Compound  Space group  lab value  Method  Remark  Formation enthalpy [eV atom⁻¹]
hexagonal Mn-Sn compound Mn₃Sn  P6₃/mmc, #194  -  SCAN  -  -0.02
hexagonal ReB₄ (rhenium boride)  P6₃/mmc, #194  -  revTPSS  -  -0.20
Zr5Pb3  P63/mcm  formation enthalpy -404.8 kJ/mol (high-temperature direct synthesis calorimetry)  vdW-DF2  -  -0.06
B2 ScRh  Pm-3m, #221  formation enthalpy -189 kJ/mol, or -0.979 eV/atom  vdW-DF2  -  -1.10
InBr3  C2/m  formation enthalpy -97.2 kcal/mol (298 K)  BEEF-vdW  -  -0.85
wurtz-kesterite Li₂ZnSnSe₄  -  -  PBE0  -  -0.95
C15 YFe₂  -  -  PBE0  -  0.11
La10OSe14  I41/acd  -  hybrid DFT (HSE06)  -  -2.39
Cs2SnP2Se6  P21/c  -  vdW-DF2  -  -0.61
rhombohedral Na₃Li(SO₄)₂·6H₂O  R3c, #161  -  MS2  -  -1.37
Nowotny–Juza LiCdP  -  -  B3LYP  -  -0.61
AlB2-type MnB₂  -  formation enthalpy -0.325 eV/atom (hexagonal, 298.15 K)  PET-OMATPES (a learned potential that was trained on r²SCAN), at its own relaxed structure and not DFT's  -  -0.32
ErPt₂ Laves phase  -  formation enthalpy -323.3 kJ/mol (powder, direct synthesis calorimetry)  SCAN  -  -1.33
monoclinic NiPS₃  C2/m, #12  -  DFT (PBE)  -  -0.25
Mn5Si3-type Y₅Si₃  -  -  hybrid DFT (HSE06)  -  -0.80
Pt2Al3  P-3m1  formation enthalpy -475 kJ/mol (quoted from the de Boer and Pretorius compilations)  revPBE+D3  -  -0.92
monoclinic NbF₅ (niobium fluoride)  C2/m, #12  formation enthalpy -432 kcal/mol (298 K)  rev-vdW-DF2  -  -3.18
K3GdF6  P21/c  -  LAK  -  -3.61
trirutile CoSb₂O₆  -  -  r²SCAN+D3  -  -1.55
tetragonal Cd₃As₂ (cadmium arsenide)  I4₁/acd, #142  formation enthalpy -41.84 kJ/mol (298.15 K)  DFT (PBEsol)  -  -0.05
rhombohedral AgBiP₂Se₆  R-3, #148  -  DFT (r2SCAN)  -  -0.24
CdSiP2  I-42d  formation enthalpy -108.8 kJ/mol  SCAN  -  -0.28
orthorhombic MgB₄ (magnesium boride)  Pnma, #62  formation enthalpy -105.1 kJ/mol (298 K)  PET-MAD (a learned potential that was trained on r²SCAN), at its own relaxed structure and not DFT's  -  -0.17
orthorhombic MoI₂ (molybdenum iodide)  Cmce, #64  formation enthalpy -105 kJ/mol  RPBE  it relaxed far from the starting structure  -0.38
orthorhombic InBr (indium bromide)  Cmcm, #63  formation enthalpy -173.8 kJ/mol (298 K)  revPBE+D3  -  -0.67
Li2PbGeS4  I-42m  -  HSE06, corrected for spin-orbit coupling  -  -0.86
goslarite (ZnSO₄·7H₂O)  -  formation enthalpy -3077 kJ/mol for ZnSO4(H2O)7 (orthorhombic)  r²SCAN+rVV10  -  -1.20
orthorhombic BiTaO₄ (bismuth tantalum oxide)  Pnna, #52  -  PBE0  -  -2.28
CrB-type YSi  Cmcm  formation enthalpy -135 kJ/mol (298 K)  r²SCAN+D3  -  -0.94
AgAlTe2  I-42d  -  r²SCAN+D4  -  -0.41
cubic spinel Ge₃N₄  -  Ge3N4 (phase not stated): formation enthalpy -67 kJ/mol (298 K)  hybrid DFT (HSE06)  -  0.03
trigonal Ca-Mg-Bi compound CaMg₂Bi₂  P-3m1, #164  -  vdW-DF3-opt2  -  -0.60